Gd2GaAlO6 in R3 / HSE06 / magnetic moment 1.40 μB per atom
RhCo2Ni in Pmm2 / PBE / magnetic moment 1.22 μB per atom
MoV3O8 in C2/m / rev-vdW-DF2 / magnetic moment 0.38 μB per atom
Sc3V3Tl2C2 in P-4m2, (110) biaxial strain, ε = +0.5% / PBE / magnetic moment 0.30 μB per atom
monoclinic potassium chromium trifluoride, (001) biaxial strain, ε = -0.8% / PBE / magnetic moment 0.80 μB per atom
NiFe in P4mm, relaxed from Cmm2 / PBE / magnetic moment 1.59 μB per atom; vs expt.: Fe0.5Ni0.5 (alloy, Fm-3m): saturation moment per atom 1.65 μB (magnetisation)
cobalt aluminide in R-3m, [11-20] axis strained uniaxially by +1.5% / LAK / magnetic moment 0.75 μB per atom
Pb2RuNbO6 in P4/mmm, (001) biaxial strain, ε = -1% / PBE / magnetic moment 0.11 μB per atom
MoVS4 in P-3m1, [1-100] axis strained uniaxially by +1% / PBE+D3(BJ) / magnetic moment 0.13 μB per atom
CoTiO2Br2, sheet, +2% uniaxial strain in its plane, at right angles to a shortest lattice vector / LDA / magnetic moment 0.49 μB per atom
TaNbCo4 in P-6m2 / PBEsol (remark: doubtful) / magnetic moment 0.09 μB per atom
FeSnP2O8 in P21/m / PBE+U / magnetic moment 0.00 μB per atom
VMnAl2B2 in Amm2, (001) biaxial strain, ε = +2% / PBEsol / magnetic moment 0.15 μB per atom
Li2CrO2 in P-3m1 / vdW-DF / magnetic moment 0.80 μB per atom
PbRuSe4 in Cmmm / r²SCAN / magnetic moment 0.00 μB per atom
nickel / r²SCAN / magnetic moment 0.73 μB per atom; vs expt.: saturation moment per atom 0.616 μB
Co2ZrWO8 in Amm2 / LDA+U (remark: not the ground state) / magnetic moment 0.67 μB per atom
Ca3Gd2In2Sb6 in Pbam / PBE+U / magnetic moment 0.00 μB per atom
EuCo2Si2 in I4/mmm, -3% biaxial (001) strain at constant perpendicular cell length / PBE / magnetic moment 1.36 μB per atom
Fe3Co2 in I4/mmm, +2.25% biaxial (001) strain at constant perpendicular cell length / PBE / magnetic moment 2.34 μB per atom
FePtPdNi in Pmmm / PBEsol / magnetic moment 1.16 μB per atom
Mn3Fe3GaGe in P4mm, +2.25% biaxial strain in the (001) plane, other dimensions held / PBEsol / magnetic moment 1.57 μB per atom
FeCo2Ni in P2/m / LDA / magnetic moment 1.59 μB per atom
cobalt(II) fluoride in P42/mnm, -4.5% biaxial (001) strain at constant perpendicular cell length / PBEsol / magnetic moment 0.00 μB per atom